Ge6SiSn5 [P3m1, #156] was studied in PET-OMAD-S (machine-learned potential) (remark: without LO-TO splitting), where its highest phonon wavenumber at q = 0 (without LO–TO splitting) equals 330 cm^-1. Within CHGNet 0.3.0 (machine-learned potential), AsBaLaNiO6 [Cm, #8] (remark: without LO-TO splitting) is found to have a highest phonon wavenumber at q = 0 (without LO–TO splitting) of 643 cm^-1. Al2Ga2InP5 [I-4m2, #119] was studied in DFT-PBEsol (remark: without LO-TO splitting), where its highest phonon wavenumber at q = 0 (without LO–TO splitting) equals 446 cm^-1. F6MgSn [P312, #149] was studied in PBEsol+D3(BJ) (remark: without LO-TO splitting), where its highest phonon wavenumber at q = 0 (without LO–TO splitting) equals 571 cm^-1. CuF6Zr [I4/m, #87] was studied in DFT-PBEsol (remark: without LO-TO splitting), where its highest phonon wavenumber at q = 0 (without LO–TO splitting) equals 649 cm^-1. Within PET-OMat-S (machine-learned potential), Bi2La8SSeTe4 [C2/m, #12] (remark: without LO-TO splitting) is found to have a highest phonon wavenumber at q = 0 (without LO–TO splitting) of 209 cm^-1. Within HSE06+D3(BJ), BiSiTe2Ti2 [P-4m2, #115] (remark: without LO-TO splitting) is found to have a highest phonon wavenumber at q = 0 (without LO–TO splitting) of 310 cm^-1. Within PET-MAD-S 1.6+D3(BJ) (machine-learned potential), Ag2SnCl6 [R-3] (remark: without LO-TO splitting) is found to have a highest phonon wavenumber at q = 0 (without LO–TO splitting) of 295 cm^-1. Within MACE-MPA-0 (machine-learned potential), IrCo2CuGa4 [R-3m] (remark: without LO-TO splitting) is found to have a highest phonon wavenumber at q = 0 (without LO–TO splitting) of 205 cm^-1. Within DFT-PBEsol, CrNi6Sb [P4/mmm, #123] (remark: without LO-TO splitting) is found to have a highest phonon wavenumber at q = 0 (without LO–TO splitting) of 287 cm^-1. Within CHGNet 0.3.0+D3(BJ) (machine-learned potential), C10H2I2O2S2 [P21/c, #14] (P = 4.5 GPa) (remark: without LO-TO splitting) is found to have a highest phonon wavenumber at q = 0 (without LO–TO splitting) of 3192 cm^-1. Ag3Sn2 [C2/m, #12] was studied in DFT-PBEsol (remark: without LO-TO splitting), where its highest phonon wavenumber at q = 0 (without LO–TO splitting) equals 196 cm^-1. Within PET-OMat-S (machine-learned potential), Zr8Ir5RhPd2 [Cm] (remark: without LO-TO splitting) is found to have a highest phonon wavenumber at q = 0 (without LO–TO splitting) of 215 cm^-1. Within DFT-PBEsol, InB2NSb2 [P3m1] (remark: without LO-TO splitting) is found to have a highest phonon wavenumber at q = 0 (without LO–TO splitting) of 879 cm^-1. Cu3NbTe4 [I-42m] was studied in DFT-PBEsol (remark: without LO-TO splitting), where its highest phonon wavenumber at q = 0 (without LO–TO splitting) equals 241 cm^-1. Within PET-MAD-S 1.6 (machine-learned potential), Ag3Pd3Sn2 [R3m] (remark: without LO-TO splitting) is found to have a highest phonon wavenumber at q = 0 (without LO–TO splitting) of 159 cm^-1. Cu4Ni [P42/m, #84] was studied in MACE-MPA-0 (machine-learned potential) (remark: without LO-TO splitting), where its highest phonon wavenumber at q = 0 (without LO–TO splitting) equals 241 cm^-1. Within PET-MAD-S 1.6 (machine-learned potential), CsBiH [C2/m] (remark: without LO-TO splitting) is found to have a highest phonon wavenumber at q = 0 (without LO–TO splitting) of 1653 cm^-1. Ni3Ru [Pm-3m, #221] was studied in DFT-PBEsol (remark: without LO-TO splitting), where its highest phonon wavenumber at q = 0 (without LO–TO splitting) equals 266 cm^-1. Cs4MgCdSn2 [C2/m] was studied in PET-MAD-S 1.6+D3(BJ) (machine-learned potential) (remark: without LO-TO splitting), where its highest phonon wavenumber at q = 0 (without LO–TO splitting) equals 297 cm^-1. Within DFT-PBEsol, V2FeIr9 [P4/mmm] (remark: not the ground state; without LO-TO splitting) is found to have a highest phonon wavenumber at q = 0 (without LO–TO splitting) of 266 cm^-1. Hf2ScN [P63/mmc] was studied in PET-OMat-S (machine-learned potential) (remark: without LO-TO splitting), where its highest phonon wavenumber at q = 0 (without LO–TO splitting) equals 477 cm^-1. FeH6Mg2 [Fm-3m, #225] (+6.75% shear deformation between [110] and [001]) was studied in BLYP (remark: without LO-TO splitting), where its highest phonon wavenumber at q = 0 (without LO–TO splitting) equals 1910 cm^-1. As measured, unstrained FeH6Mg2 (Fm-3m) has a highest zone-centre phonon of 1873 cm⁻¹ (Raman and inelastic neutron scattering). Within PET-OMat-S (machine-learned potential), C4GeSi7 [P3m1, #156] (remark: without LO-TO splitting) is found to have a highest phonon wavenumber at q = 0 (without LO–TO splitting) of 893 cm^-1.